Relaxed structures from a DFT study of Mo on C's site in Si2CN4 (Aea2)

They can include metastable forms and reference structures, such as a clean host or a free molecule. Learned potentials proposed many of the starting structures, and made any amorphous part.

A periodic cell (C11MoN48Si24, charge +1, atomic moments summing to 0.8 μB), relaxed in r2SCAN with forces of up to 0.24 eV/Å left:
84
Lattice="10.9346 0 0 5.4673 -6.963 -7.2743 5.4673 6.963 -7.2743" pbc="T T T"
C 16.444 -0.05 -14.307
N 19.21 1.049 -12.406
N 13.427 1.133 -12.059
C 13.61 -0.057 -11.977
C 19.182 -0.126 -11.997
N 13.782 -1.249 -11.846
N 19.193 -1.284 -11.704
Si 14.204 4.103 -9.782
Si 13.195 -4.191 -9.666
Si 10.46 -2.831 -9.694
Si 15.889 -2.789 -9.741
Si 11.474 2.826 -9.732
Si 16.929 2.812 -9.697
Si 8.726 4.124 -9.711
Si 7.695 -4.164 -9.646
N 16.177 -1.147 -9.545
C 11.025 -0.022 -9.495
C 16.334 0.041 -9.469
N 11.156 1.178 -9.512
N 10.899 -1.222 -9.43
N 16.481 1.232 -9.339
N 11.656 -3.867 -8.972
N 8.939 -3.168 -8.953
N 14.395 -3.177 -8.954
N 7.505 3.167 -8.958
N 12.974 3.235 -8.953
N 10.238 3.753 -8.957
N 15.707 3.84 -8.979
N 17.137 -3.656 -8.942
Si 11.518 -4.199 -7.292
Si 6.032 -3.853 -7.255
Si 8.837 -2.743 -7.286
Si 14.191 -2.725 -7.298
Si 13.123 2.815 -7.284
Si 7.631 2.851 -7.275
Si 10.402 4.094 -7.275
Si 15.792 4.202 -7.286
N 15.666 5.904 -7.201
Mo 15.037 -6.394 -7.123
N 13.537 -1.201 -7.088
N 8.625 -1.085 -7.051
C 13.558 0.005 -7.123
N 13.553 1.203 -7.107
N 11.189 -5.825 -6.979
C 8.239 0.059 -7.04
N 7.853 1.201 -6.975
N 10.797 5.722 -7.023
N 5.524 -5.446 -6.942
N 13.065 -3.83 -6.579
N 7.557 -3.607 -6.529
N 10.326 -3.215 -6.545
N 15.744 -2.86 -6.53
N 11.611 3.114 -6.521
N 6.154 3.348 -6.515
N 14.334 3.723 -6.474
N 8.892 3.752 -6.527
Si 7.681 -4.167 -4.912
Si 13.207 -4.226 -4.914
Si 10.478 -2.922 -4.863
Si 6.006 2.835 -4.869
Si 4.943 -2.735 -4.813
Si 11.465 2.722 -4.844
Si 14.187 4.031 -4.801
Si 8.739 4.098 -4.848
N 5.56 1.215 -4.739
C 10.968 -0.109 -4.593
C 5.385 0.038 -4.566
N 11.054 1.097 -4.6
N 10.871 -1.311 -4.52
N 5.196 -1.135 -4.332
N 11.688 -3.944 -4.133
N 6.188 -3.742 -4.132
N 3.449 -3.277 -4.103
N 8.962 -3.318 -4.131
N 7.551 3.063 -4.086
N 12.988 3.053 -4.073
N 10.263 3.733 -4.114
N 4.801 3.789 -4.09
N 8.25 -1.186 -2.562
N 2.865 -1.21 -2.22
C 8.212 -0.039 -2.246
C 2.705 -0.017 -2.145
N 2.541 1.175 -2.016
N 8.227 1.135 -1.806

A periodic cell (C11MoN48Si24, charge +2), relaxed in HSE06 with forces of up to 0.23 eV/Å left:
84
Lattice="10.9346 0 0 5.4673 -6.963 -7.2743 5.4673 6.963 -7.2743" pbc="T T T"
C 16.365 0.031 -14.305
N 19.766 -0.929 -12.556
C 19.291 0.153 -12.113
N 13.802 -1.152 -11.879
C 13.709 0.043 -11.816
N 18.888 1.213 -11.815
N 13.621 1.24 -11.696
Si 7.69 -4.103 -9.731
Si 13.09 -4.088 -9.693
Si 15.868 -2.872 -9.681
Si 10.38 -2.757 -9.677
Si 16.983 2.721 -9.731
Si 11.445 2.876 -9.679
Si 8.696 4.187 -9.668
N 16.759 1.067 -9.572
Si 14.264 4.156 -9.629
N 10.649 -1.104 -9.471
C 16.466 -0.091 -9.487
N 16.195 -1.252 -9.363
C 10.918 0.067 -9.433
N 11.174 1.236 -9.359
N 17.091 -3.862 -8.948
N 11.609 -3.714 -8.92
N 14.368 -3.28 -8.913
N 8.882 -3.173 -8.921
N 7.516 3.153 -8.929
N 12.943 3.341 -8.929
N 15.708 3.553 -8.94
N 10.221 3.835 -8.937
Si 5.933 -4.208 -7.271
Si 14.192 -2.813 -7.262
Si 7.754 2.701 -7.271
Si 13.111 2.817 -7.297
Si 15.969 3.796 -7.283
Si 10.379 4.179 -7.261
Si 11.421 -4.107 -7.246
Si 8.658 -2.876 -7.241
N 13.505 1.192 -7.153
N 16.056 -5.825 -7.131
N 13.801 -1.187 -7.058
C 13.653 0.001 -7.123
N 8.285 1.108 -7.107
N 5.65 5.461 -7.145
Mo 15.285 6.556 -7.118
N 11.111 -5.751 -7.04
C 8.225 -0.09 -7.038
N 10.727 5.809 -6.97
N 8.172 -1.286 -6.921
N 14.411 3.714 -6.553
N 7.473 -3.938 -6.506
N 12.958 -3.77 -6.508
N 10.192 -3.165 -6.483
N 15.702 -3.184 -6.508
N 6.199 2.873 -6.487
N 11.634 3.235 -6.525
N 8.877 3.77 -6.509
Si 14.281 4.204 -4.917
Si 7.67 -4.14 -4.789
Si 13.093 -4.028 -4.832
Si 4.934 -2.805 -4.837
Si 10.371 -2.716 -4.83
Si 6.003 2.75 -4.777
Si 11.493 2.91 -4.849
Si 8.718 4.177 -4.846
N 5.318 -1.181 -4.591
N 10.763 -1.088 -4.608
C 11.03 0.084 -4.611
N 11.309 1.252 -4.556
C 5.457 0.001 -4.485
N 5.603 1.184 -4.311
N 6.133 -3.79 -4.087
N 11.591 -3.72 -4.091
N 3.411 -3.154 -4.079
N 8.838 -3.021 -4.056
N 7.509 3.2 -4.079
N 12.976 3.459 -4.092
N 4.803 3.837 -4.104
N 10.225 3.79 -4.089
N 2.652 1.229 -2.414
C 2.733 0.037 -2.298
N 7.898 1.125 -2.273
N 2.816 -1.155 -2.158
C 8.335 0.059 -2.051
N 8.86 -1.032 -1.672

A periodic cell (C11MoN48Si24, charge +1, net moment 1 μB), relaxed in HSE06 with forces of up to 0.23 eV/Å left:
84
Lattice="10.9346 0 0 5.4673 -6.963 -7.2743 5.4673 6.963 -7.2743" pbc="T T T"
C 16.349 0.038 -14.311
N 19.627 -1.005 -12.537
C 19.208 0.086 -12.115
N 13.796 -1.148 -11.86
C 13.691 0.048 -11.828
N 18.871 1.182 -11.825
N 13.595 1.245 -11.733
Si 7.691 -4.092 -9.722
Si 13.106 -4.135 -9.689
Si 15.863 -2.859 -9.678
Si 10.396 -2.768 -9.693
Si 16.974 2.73 -9.73
Si 11.439 2.875 -9.688
Si 8.692 4.183 -9.675
N 16.768 1.071 -9.582
Si 14.246 4.157 -9.622
N 10.672 -1.116 -9.482
C 16.445 -0.077 -9.491
C 10.909 0.061 -9.461
N 16.14 -1.228 -9.361
N 11.132 1.237 -9.398
N 17.112 -3.795 -8.945
N 11.622 -3.723 -8.926
N 14.373 -3.294 -8.914
N 8.903 -3.171 -8.925
N 7.509 3.163 -8.928
N 12.935 3.301 -8.931
N 15.69 3.535 -8.943
N 10.216 3.834 -8.936
Si 5.957 -4.154 -7.263
Si 11.433 -4.107 -7.251
Si 14.193 -2.827 -7.264
Si 7.748 2.721 -7.269
Si 13.104 2.801 -7.293
Si 15.969 3.795 -7.282
Si 10.375 4.183 -7.26
Si 8.69 -2.847 -7.247
N 13.419 1.156 -7.151
N 16.235 -5.733 -7.105
N 13.723 -1.219 -7.081
C 8.282 -0.051 -7.064
C 13.579 -0.031 -7.134
N 8.343 1.146 -7.124
N 5.675 5.398 -7.144
Mo 15.422 6.644 -7.098
N 11.071 -5.741 -7.041
N 8.232 -1.245 -6.956
N 10.717 5.815 -6.979
N 7.495 -3.859 -6.498
N 12.977 -3.81 -6.514
N 10.22 -3.143 -6.487
N 15.717 -3.106 -6.511
N 6.194 2.827 -6.492
N 11.627 3.241 -6.519
N 14.417 3.638 -6.539
N 8.868 3.792 -6.505
Si 14.265 4.192 -4.928
Si 7.672 -4.117 -4.796
Si 13.102 -4.081 -4.834
Si 4.923 -2.794 -4.833
Si 10.383 -2.724 -4.823
Si 6.003 2.745 -4.784
Si 11.488 2.911 -4.842
Si 8.709 4.182 -4.838
N 10.76 -1.092 -4.588
C 11.015 0.082 -4.599
N 11.28 1.252 -4.557
N 5.288 -1.176 -4.519
C 5.439 0.006 -4.443
N 5.592 1.189 -4.289
N 6.134 -3.773 -4.092
N 11.6 -3.729 -4.094
N 3.407 -3.176 -4.08
N 8.849 -3.031 -4.055
N 7.513 3.184 -4.077
N 12.974 3.429 -4.088
N 4.804 3.831 -4.114
N 10.223 3.803 -4.089
N 2.631 1.232 -2.38
C 2.721 0.038 -2.288
N 7.903 1.104 -2.251
N 2.819 -1.155 -2.179
C 8.293 0.005 -2.048
N 8.766 -1.097 -1.702

A periodic cell (C11MoN48Si24, net moment 2 μB), relaxed in HSE06 with forces of up to 0.15 eV/Å left:
84
Lattice="10.9346 0 0 5.4673 -6.963 -7.2743 5.4673 6.963 -7.2743" pbc="T T T"
C 16.428 -0.014 -14.329
Mo 10.113 0.086 -13.437
N 19.343 -1.235 -12.013
C 19.117 -0.056 -11.914
C 13.686 0.044 -11.914
N 13.498 1.227 -11.926
N 19.089 1.151 -11.897
N 13.879 -1.139 -11.844
Si 7.672 -4.136 -9.669
Si 13.163 -4.149 -9.709
Si 10.43 -2.832 -9.715
Si 15.868 -2.815 -9.711
Si 11.448 2.836 -9.732
Si 16.943 2.801 -9.693
Si 14.203 4.133 -9.694
Si 8.719 4.162 -9.695
N 10.802 -1.19 -9.529
N 16.19 -1.179 -9.479
C 10.939 0.003 -9.544
C 16.41 -0.005 -9.47
N 11.065 1.195 -9.528
N 16.642 1.168 -9.418
N 8.918 -3.169 -8.956
N 12.955 3.18 -8.966
N 10.232 3.783 -8.953
N 11.65 -3.786 -8.949
N 17.112 -3.707 -8.939
N 14.375 -3.197 -8.941
N 7.511 3.19 -8.949
N 15.697 3.716 -8.949
Si 11.494 -4.165 -7.278
Si 8.791 -2.787 -7.281
Si 14.182 -2.796 -7.279
Si 7.7 2.816 -7.279
Si 13.086 2.769 -7.302
Si 15.875 4.018 -7.257
Si 10.396 4.144 -7.279
Si 5.987 -3.963 -7.243
N 13.548 -1.251 -7.073
C 13.491 -0.056 -7.107
C 8.351 0.04 -7.072
N 13.4 1.134 -7.095
N 8.224 1.229 -7.057
N 11.107 -5.788 -7.014
N 8.504 -1.147 -7.039
N 10.829 5.759 -7.035
N 5.307 5.589 -6.867
N 5.443 -5.477 -6.823
N 13.027 -3.854 -6.529
N 7.529 -3.665 -6.524
N 10.289 -3.194 -6.521
N 15.732 -2.895 -6.538
N 6.165 3.021 -6.536
N 11.595 3.158 -6.524
N 14.347 3.621 -6.523
N 8.874 3.839 -6.528
Si 7.666 -4.099 -4.872
Si 13.154 -4.149 -4.85
Si 14.21 4.021 -4.875
Si 8.737 4.191 -4.851
Si 10.426 -2.839 -4.842
Si 4.92 -2.742 -4.833
Si 6.036 2.792 -4.846
Si 11.447 2.793 -4.847
N 10.848 -1.223 -4.565
C 10.956 -0.029 -4.6
N 11.068 1.166 -4.587
C 5.468 0.015 -4.463
N 5.719 1.182 -4.479
N 5.215 -1.152 -4.37
N 11.636 -3.842 -4.107
N 6.153 -3.726 -4.121
N 3.42 -3.194 -4.094
N 8.905 -3.173 -4.099
N 7.524 3.225 -4.098
N 12.963 3.16 -4.083
N 4.782 3.734 -4.107
N 10.246 3.781 -4.109
N 2.865 -1.177 -2.177
N 8.38 -1.198 -2.152
C 2.71 0.011 -2.169
C 8.224 -0.01 -2.212
N 8.062 1.179 -2.221
N 2.566 1.201 -2.124

A periodic cell (C11MoN48Si24, charge -1, net moment 1 μB), relaxed in HSE06 with forces of up to 0.16 eV/Å left:
84
Lattice="10.9346 0 0 5.4673 -6.963 -7.2743 5.4673 6.963 -7.2743" pbc="T T T"
C 16.359 0.021 -14.338
Mo 10.445 -0.101 -13.186
C 19.503 0.169 -12.33
N 19.836 -1.078 -11.988
C 13.709 0.068 -11.859
N 18.638 0.991 -11.871
N 13.859 -1.124 -11.811
N 13.561 1.258 -11.845
Si 13.153 -4.162 -9.696
Si 7.681 -4.123 -9.688
Si 10.426 -2.851 -9.702
Si 15.884 -2.853 -9.668
Si 11.413 2.827 -9.721
Si 16.904 2.766 -9.707
Si 8.675 4.122 -9.726
Si 14.161 4.117 -9.687
N 11.013 1.177 -9.598
N 10.844 -1.216 -9.464
C 10.926 -0.021 -9.543
N 16.297 -1.24 -9.414
C 16.449 -0.051 -9.445
N 16.593 1.135 -9.399
N 15.634 3.64 -8.956
N 11.641 -3.805 -8.939
N 17.095 -3.832 -8.91
N 8.912 -3.167 -8.931
N 14.361 -3.199 -8.935
N 7.461 3.194 -8.937
N 12.916 3.16 -8.945
N 10.189 3.771 -8.945
Si 11.458 -4.145 -7.263
Si 14.162 -2.829 -7.263
Si 8.777 -2.749 -7.27
Si 13.072 2.788 -7.267
Si 7.663 2.86 -7.266
Si 15.811 4.035 -7.291
Si 10.371 4.17 -7.277
Si 6.011 -4.065 -7.193
N 16.136 5.658 -7.161
N 8.44 -1.108 -7.067
C 13.512 -0.048 -7.075
C 8.301 0.081 -7.064
N 13.366 1.14 -7.058
N 10.811 5.787 -7.061
N 10.959 -5.746 -7.029
N 13.63 -1.239 -7.045
N 8.183 1.272 -7.009
N 5.678 -5.569 -6.551
N 12.986 -3.857 -6.53
N 7.542 -3.646 -6.505
N 10.283 -3.119 -6.513
N 15.708 -3.016 -6.542
N 6.133 3.101 -6.52
N 11.569 3.187 -6.513
N 14.318 3.663 -6.492
N 8.849 3.877 -6.513
Si 13.091 -4.304 -4.856
Si 7.664 -4.08 -4.854
Si 4.866 -2.811 -4.84
Si 10.414 -2.787 -4.823
Si 6.025 2.764 -4.842
Si 11.474 2.864 -4.825
Si 8.724 4.198 -4.824
Si 14.255 4.198 -4.844
N 10.768 -1.148 -4.555
C 5.44 -0.031 -4.552
C 10.983 0.032 -4.573
N 5.818 1.105 -4.579
N 5.063 -1.167 -4.469
N 11.206 1.212 -4.543
N 11.601 -3.794 -4.094
N 6.154 -3.7 -4.096
N 3.394 -3.32 -4.096
N 8.88 -3.125 -4.097
N 7.517 3.211 -4.089
N 12.957 3.327 -4.065
N 4.781 3.656 -4.07
N 10.227 3.784 -4.078
N 2.833 -1.194 -2.273
C 2.732 0.003 -2.288
N 2.65 1.202 -2.282
C 8.204 -0.025 -2.188
N 8.075 1.168 -2.212
N 8.321 -1.217 -2.124

A periodic cell (C11MoN48Si24, charge -2), relaxed in HSE06 with forces of up to 0.20 eV/Å left:
84
Lattice="10.9346 0 0 5.4673 -6.963 -7.2743 5.4673 6.963 -7.2743" pbc="T T T"
Mo 20.596 -0.018 -14.4
C 16.389 0.033 -14.328
C 19.482 -0.012 -12.47
N 19.063 1.117 -11.979
N 19.249 -1.178 -11.933
N 13.86 -1.132 -11.853
C 13.722 0.061 -11.858
N 13.608 1.26 -11.802
Si 13.148 -4.274 -9.695
Si 7.687 -4.121 -9.689
Si 10.426 -2.8 -9.699
Si 15.86 -2.841 -9.685
Si 16.974 2.762 -9.704
Si 11.484 2.863 -9.693
Si 8.724 4.145 -9.701
Si 14.262 4.292 -9.595
C 10.959 0.03 -9.474
N 11.175 1.211 -9.46
N 10.759 -1.153 -9.425
N 16.1 -1.192 -9.422
C 16.42 -0.039 -9.449
N 16.714 1.119 -9.404
N 11.641 -3.765 -8.94
N 17.129 -3.721 -8.926
N 14.378 -3.284 -8.932
N 8.922 -3.188 -8.923
N 7.532 3.177 -8.931
N 12.972 3.303 -8.94
N 15.738 3.667 -8.942
N 10.237 3.79 -8.935
Si 11.475 -4.113 -7.267
Si 8.736 -2.827 -7.251
Si 14.191 -2.822 -7.285
Si 7.716 2.797 -7.261
Si 13.128 2.829 -7.287
Si 15.921 4.03 -7.256
Si 10.402 4.173 -7.264
Si 5.957 -4.084 -7.246
C 13.552 -0.021 -7.165
N 13.357 1.158 -7.166
N 13.717 -1.206 -7.134
C 8.289 0 -7.056
N 8.251 1.197 -7.06
N 11.068 -5.742 -7.018
N 16.186 -5.592 -7.012
N 8.339 -1.198 -7.003
N 10.763 5.808 -7.047
N 5.371 5.604 -6.853
N 7.509 -3.782 -6.494
N 12.983 -3.773 -6.524
N 10.249 -3.163 -6.485
N 15.733 -3.001 -6.512
N 6.191 3.012 -6.516
N 11.628 3.221 -6.51
N 14.406 3.612 -6.498
N 8.889 3.822 -6.506
Si 13.192 -4.269 -4.864
Si 14.214 4.197 -4.872
Si 7.701 -4.077 -4.8
Si 4.922 -2.775 -4.817
Si 10.445 -2.807 -4.804
Si 6.008 2.809 -4.824
Si 11.488 2.848 -4.835
Si 8.722 4.176 -4.825
N 10.901 -1.186 -4.572
C 10.996 0.011 -4.611
N 11.108 1.205 -4.613
C 5.442 0.013 -4.499
N 5.575 1.199 -4.534
N 5.282 -1.174 -4.413
N 11.645 -3.839 -4.104
N 6.163 -3.75 -4.094
N 3.416 -3.194 -4.091
N 7.517 3.198 -4.083
N 12.999 3.184 -4.088
N 4.794 3.791 -4.088
N 10.246 3.792 -4.092
N 8.89 -3.033 -4.046
N 7.891 1.015 -2.402
N 2.885 -1.181 -2.176
C 2.714 0.007 -2.181
N 2.547 1.195 -2.145
N 8.756 -1.084 -1.601
C 8.503 0.229 -1.589

A periodic cell (C11MoN48Si24, charge -3, net moment 1 μB), relaxed in HSE06 with forces of up to 0.29 eV/Å left:
84
Lattice="10.9346 0 0 5.4673 -6.963 -7.2743 5.4673 6.963 -7.2743" pbc="T T T"
Mo 12.165 -0.043 -14.309
C 16.422 -0.03 -14.324
C 13.369 0.006 -12.495
N 19.317 -1.185 -11.891
N 13.787 -1.098 -11.909
C 19.159 0.006 -11.901
N 13.558 1.185 -11.924
N 18.991 1.194 -11.852
Si 7.662 -4.225 -9.66
Si 13.144 -4.155 -9.715
Si 10.407 -2.846 -9.714
Si 15.835 -2.792 -9.723
Si 11.43 2.813 -9.721
Si 16.937 2.81 -9.708
Si 14.185 4.109 -9.701
Si 8.687 4.3 -9.639
N 10.821 -1.215 -9.498
C 10.961 -0.023 -9.509
C 16.372 0.007 -9.486
N 11.088 1.168 -9.452
N 16.674 1.164 -9.477
N 16.1 -1.153 -9.419
N 17.092 -3.658 -8.964
N 8.898 -3.165 -8.968
N 7.484 3.203 -8.95
N 10.217 3.755 -8.952
N 11.63 -3.805 -8.944
N 14.344 -3.202 -8.938
N 12.933 3.194 -8.944
N 15.66 3.662 -8.943
Si 11.474 -4.174 -7.268
Si 5.975 -4.024 -7.282
Si 8.754 -2.811 -7.296
Si 14.17 -2.805 -7.275
Si 7.67 2.802 -7.291
Si 13.102 2.829 -7.273
Si 15.914 4.004 -7.26
Si 10.361 4.13 -7.288
N 8.533 -1.154 -7.053
N 13.655 -1.197 -7.082
C 8.361 0.026 -7.113
C 13.575 -0.002 -7.087
N 8.229 1.213 -7.125
N 11.143 -5.808 -7.016
N 5.585 -5.61 -7.015
N 13.479 1.192 -7.043
N 5.682 5.469 -7.026
N 10.819 5.745 -7.031
N 12.982 -3.798 -6.51
N 7.482 -3.621 -6.523
N 10.252 -3.216 -6.524
N 15.687 -3.024 -6.518
N 6.116 2.884 -6.527
N 11.592 3.174 -6.515
N 14.348 3.748 -6.52
N 8.856 3.788 -6.533
Si 7.662 -4.208 -4.888
Si 8.666 4.289 -4.869
Si 13.149 -4.125 -4.823
Si 4.91 -2.796 -4.822
Si 10.376 -2.83 -4.849
Si 6.012 2.759 -4.821
Si 11.433 2.843 -4.827
Si 14.189 4.12 -4.845
N 10.774 -1.189 -4.632
C 10.919 0.004 -4.626
N 11.051 1.196 -4.592
N 5.337 -1.187 -4.533
C 5.489 -0.005 -4.462
N 5.678 1.172 -4.343
N 6.132 -3.783 -4.111
N 11.613 -3.78 -4.106
N 8.86 -3.161 -4.107
N 3.391 -3.127 -4.069
N 7.512 3.197 -4.101
N 12.955 3.183 -4.088
N 4.777 3.752 -4.115
N 10.204 3.817 -4.119
C 8.237 -0.017 -2.188
N 8.059 1.169 -2.206
N 8.408 -1.203 -2.134
N 2.577 1.175 -2.127
N 2.974 -1.096 -2.043
C 2.425 -0.002 -1.559

A periodic cell (C11MoN48Si24, charge -4), relaxed in HSE06 with forces of up to 0.11 eV/Å left:
84
Lattice="10.9346 0 0 5.4673 -6.963 -7.2743 5.4673 6.963 -7.2743" pbc="T T T"
C 16.381 0.005 -14.261
N 13.695 -1.215 -11.87
N 19.368 -1.155 -11.937
C 13.547 -0.026 -11.932
C 19.22 0.035 -11.934
N 13.393 1.163 -11.936
N 19.075 1.225 -11.872
Si 13.192 -4.347 -9.669
Si 7.665 -4.121 -9.696
Si 10.45 -2.849 -9.678
Si 15.801 -2.742 -9.724
Si 16.964 2.75 -9.724
Si 11.382 2.858 -9.679
Si 14.166 4.131 -9.696
Si 8.641 4.356 -9.668
N 10.859 -1.196 -9.461
N 15.801 -1.043 -9.524
C 10.916 0.005 -9.482
C 16.385 0.004 -9.541
N 16.968 1.052 -9.522
N 10.973 1.205 -9.46
N 17.171 -3.394 -8.958
N 15.594 3.401 -8.958
N 11.652 -3.833 -8.923
N 14.348 -3.234 -8.936
N 8.936 -3.149 -8.929
N 7.482 3.245 -8.937
N 12.895 3.16 -8.929
N 10.18 3.84 -8.923
N 16.448 -5.587 -7.454
N 16.323 5.589 -7.458
Si 5.975 -3.998 -7.359
Si 15.857 4.002 -7.358
Si 8.758 -2.793 -7.255
Si 14.167 -2.84 -7.284
Si 7.666 2.846 -7.285
Si 13.073 2.801 -7.256
Si 11.439 -4.132 -7.234
Si 10.39 4.141 -7.234
N 13.69 -1.224 -7.06
C 8.253 0.037 -7.067
C 13.581 -0.031 -7.067
N 8.149 1.231 -7.075
N 8.35 -1.156 -7.032
N 13.475 1.161 -7.044
N 11.025 -5.762 -6.938
N 10.802 5.772 -6.94
N 12.974 -3.808 -6.506
N 7.488 -3.719 -6.525
N 10.268 -3.099 -6.473
N 15.687 -3.079 -6.511
N 6.144 3.078 -6.511
N 11.563 3.109 -6.473
N 14.344 3.723 -6.524
N 8.856 3.815 -6.505
Si 7.628 -4.132 -4.863
Si 14.203 4.14 -4.863
Si 13.142 -4.116 -4.824
Si 4.902 -2.789 -4.828
Si 5.995 2.797 -4.826
Si 8.69 4.125 -4.823
Si 10.405 -2.673 -4.735
Si 11.426 2.68 -4.735
N 5.358 -1.187 -4.57
C 5.449 0.005 -4.561
N 5.541 1.197 -4.544
N 10.746 -1.158 -4.234
N 11.086 1.166 -4.233
N 6.105 -3.788 -4.093
N 11.61 -3.824 -4.115
N 8.861 -3.235 -4.106
N 3.391 -3.112 -4.073
N 7.506 3.122 -4.074
N 12.97 3.245 -4.105
N 4.792 3.8 -4.093
N 10.223 3.832 -4.115
C 10.918 0.003 -3.636
N 8.368 -1.243 -2.175
N 2.845 -1.024 -2.215
N 8.061 1.036 -2.218
N 2.531 1.253 -2.178
C 2.077 0.03 -2.08
C 8.825 -0.021 -2.079
Mo 10.918 0.004 -1.318

A periodic cell (C11MoN48Si24, charge +2), relaxed in DD-RSH-CAM with forces of up to 0.16 eV/Å left:
84
Lattice="10.9346 0 0 5.4673 -6.963 -7.2743 5.4673 6.963 -7.2743" pbc="T T T"
C 16.384 0.027 -14.332
N 19.746 -0.946 -12.566
C 19.278 0.141 -12.14
N 13.841 -1.148 -11.891
N 18.897 1.208 -11.879
C 13.7 0.035 -11.849
N 13.56 1.221 -11.757
Si 7.684 -4.111 -9.709
Si 13.104 -4.072 -9.679
Si 15.87 -2.851 -9.676
Si 10.385 -2.768 -9.672
Si 16.986 2.735 -9.718
Si 11.448 2.863 -9.672
Si 8.708 4.179 -9.662
N 16.758 1.082 -9.581
Si 14.262 4.136 -9.617
N 10.641 -1.111 -9.495
C 16.465 -0.07 -9.509
C 10.914 0.053 -9.465
N 16.19 -1.223 -9.407
N 11.172 1.215 -9.41
N 17.094 -3.819 -8.929
N 11.623 -3.707 -8.907
N 14.377 -3.259 -8.9
N 8.896 -3.199 -8.911
N 7.511 3.175 -8.913
N 12.945 3.32 -8.913
N 15.709 3.558 -8.922
N 10.221 3.805 -8.919
Si 5.928 -4.187 -7.262
Si 14.195 -2.801 -7.251
Si 7.75 2.718 -7.261
Si 13.104 2.807 -7.279
Si 15.957 3.802 -7.268
Si 10.385 4.177 -7.253
Si 11.43 -4.113 -7.239
Si 8.673 -2.875 -7.238
N 11.159 -5.768 -7.065
N 16.063 -5.822 -7.137
N 13.825 -1.175 -7.066
C 8.236 -0.078 -7.054
C 13.641 0.001 -7.119
N 8.227 1.113 -7.106
N 13.454 1.177 -7.139
N 5.601 5.475 -7.147
Mo 15.276 6.585 -7.121
N 8.249 -1.268 -6.96
N 10.718 5.817 -7.01
N 7.458 -3.89 -6.495
N 12.955 -3.744 -6.497
N 10.191 -3.197 -6.468
N 15.694 -3.185 -6.487
N 6.21 2.923 -6.472
N 11.641 3.253 -6.503
N 14.41 3.681 -6.535
N 8.892 3.758 -6.491
Si 14.278 4.177 -4.907
Si 7.663 -4.137 -4.79
Si 13.101 -4.027 -4.827
Si 4.933 -2.799 -4.823
Si 10.378 -2.733 -4.822
Si 6.014 2.758 -4.772
Si 11.488 2.893 -4.837
Si 8.727 4.175 -4.835
N 5.284 -1.169 -4.594
N 10.736 -1.095 -4.622
C 11.007 0.07 -4.631
N 11.279 1.232 -4.589
C 5.463 0.001 -4.508
N 5.648 1.174 -4.361
N 6.145 -3.76 -4.068
N 11.609 -3.711 -4.074
N 3.424 -3.177 -4.064
N 7.509 3.219 -4.06
N 12.978 3.422 -4.08
N 4.796 3.813 -4.09
N 10.227 3.776 -4.074
N 8.856 -3.061 -4.038
N 2.583 1.211 -2.361
C 2.723 0.028 -2.285
N 2.861 -1.154 -2.183
N 7.937 1.145 -2.249
C 8.337 0.071 -2.048
N 8.841 -1.026 -1.671

A periodic cell (C11MoN48Si24, charge +1, net moment 1 μB), relaxed in DD-RSH-CAM:
84
Lattice="10.9346 0 0 5.4673 -6.963 -7.2743 5.4673 6.963 -7.2743" pbc="T T T"
C 16.37 0.028 -14.335
N 19.621 -1.023 -12.528
C 19.209 0.075 -12.135
N 13.833 -1.141 -11.878
C 13.685 0.043 -11.863
N 18.881 1.173 -11.886
N 13.544 1.229 -11.793
Si 7.684 -4.096 -9.703
Si 13.118 -4.118 -9.677
Si 10.4 -2.781 -9.687
Si 15.864 -2.839 -9.673
Si 16.974 2.744 -9.714
Si 11.441 2.861 -9.68
Si 8.701 4.178 -9.667
N 16.774 1.085 -9.578
Si 14.244 4.147 -9.611
N 10.671 -1.125 -9.501
C 16.444 -0.056 -9.511
C 10.912 0.046 -9.488
N 16.128 -1.199 -9.412
N 11.141 1.214 -9.443
N 17.117 -3.751 -8.927
N 11.632 -3.722 -8.913
N 14.379 -3.274 -8.901
N 8.916 -3.195 -8.914
N 7.501 3.189 -8.913
N 12.935 3.29 -8.915
N 15.688 3.54 -8.924
N 10.213 3.802 -8.919
Si 5.947 -4.136 -7.255
Si 14.194 -2.814 -7.252
Si 7.739 2.737 -7.259
Si 13.096 2.793 -7.278
Si 15.952 3.8 -7.265
Si 10.378 4.177 -7.252
Si 11.44 -4.117 -7.243
Si 8.701 -2.849 -7.243
N 11.123 -5.763 -7.062
N 16.234 -5.717 -7.125
N 13.759 -1.2 -7.084
C 8.287 -0.042 -7.079
C 13.577 -0.025 -7.132
N 8.279 1.148 -7.125
N 13.379 1.147 -7.147
N 5.608 5.412 -7.129
Mo 15.407 6.677 -7.105
N 8.308 -1.23 -6.992
N 10.71 5.817 -7.018
N 7.479 -3.816 -6.489
N 12.968 -3.777 -6.499
N 10.215 -3.182 -6.47
N 15.705 -3.11 -6.49
N 6.199 2.875 -6.474
N 11.631 3.252 -6.501
N 14.412 3.611 -6.523
N 8.881 3.777 -6.489
Si 14.258 4.17 -4.918
Si 7.664 -4.113 -4.8
Si 13.109 -4.081 -4.828
Si 4.923 -2.792 -4.819
Si 10.387 -2.742 -4.815
Si 6.013 2.751 -4.775
Si 11.482 2.894 -4.832
Si 8.719 4.181 -4.828
N 10.743 -1.101 -4.61
C 10.995 0.068 -4.622
N 11.25 1.233 -4.588
N 5.254 -1.166 -4.53
C 5.447 0.003 -4.465
N 5.643 1.173 -4.333
N 6.145 -3.747 -4.072
N 11.615 -3.724 -4.076
N 3.418 -3.198 -4.063
N 7.512 3.206 -4.058
N 12.973 3.396 -4.077
N 4.792 3.804 -4.099
N 10.224 3.786 -4.073
N 8.863 -3.068 -4.038
C 2.713 0.034 -2.278
N 2.566 1.217 -2.335
N 2.865 -1.148 -2.202
N 7.942 1.122 -2.232
C 8.303 0.019 -2.054
N 8.754 -1.09 -1.719
